Computed values

Experiment gives FeSO4 (Pnma) a volume of 11.81 Å³/atom (293 K, diffraction). According to revPBE+D3, FeSO4 (Pnma) (remark: D3 may have made this false) has a mean atomic volume of 12 Å³ per atom.